Simulation summary

mBEEF predicts that Mo<sub>6</sub>Ta [#139] (remark: doubtful: it includes the strain energy of another functional's geometry) has a formation energy per atom of -0.07 eV per atom.
PBEsol gives Al<sub>2</sub>Rb<sub>2</sub>Se<sub>3</sub>S [#6] a median photon energy hν for optical transitions of 6.278 eV.
In experiments on In2O3 (R-3c) at ambient pressure, the volume is 12.61 Å³/atom (diffraction). r2SCAN predicts that In2O3 [C2/m] (at 5 GPa) has an atomic volume of 12.0 Å^3/atom.
PET-OMat-S (machine-learned potential) gives TaTi<sub>3</sub>C<sub>2</sub>Al<sub>2</sub> [#25] a formation energy per atom of -0.20 eV per atom.
PET-OMat-S (machine-learned potential) predicts that Co<sub>2</sub>ZrMg [#225] (+1.5% biaxial strain in the (110) plane) has an atomic volume of 14.9 Å^3/atom.
r2SCAN gives SnY<sub>2</sub>Te<sub>4</sub> [#8] (at 2 GPa) a CBM effective mass of 0.36 m_e.
EAM (force field) gives PdCo<sub>5</sub> [#164] a bulk modulus B<sub>0</sub> of 178 GPa.
PBEsol gives CoAg<sub>8</sub> [#139] (remark: not the ground state; without LO-TO splitting) a highest Γ-point phonon frequency of 173 cm⁻¹.
r2SCAN gives K5HF4 [R-3m] a CBM effective mass of 0.55 m_e.
r2SCAN+D3(BJ)-ATM predicts that ScIn3AlN5 [R3m] has a formation energy per atom of -0.70 eV per atom.
MS-PBEl gives NbW3Mo [Fmm2] (at 4 GPa) a density of states N(E) averaged over approximately E<sub>F</sub> ± 0.2 eV of 0.432 states/eV per atom.
LDA gives Zn<sub>4</sub>PbSe<sub>5</sub> [#139] (remark: doubtful: it includes the strain energy of another functional's geometry) a formation energy per atom of -0.32 eV per atom.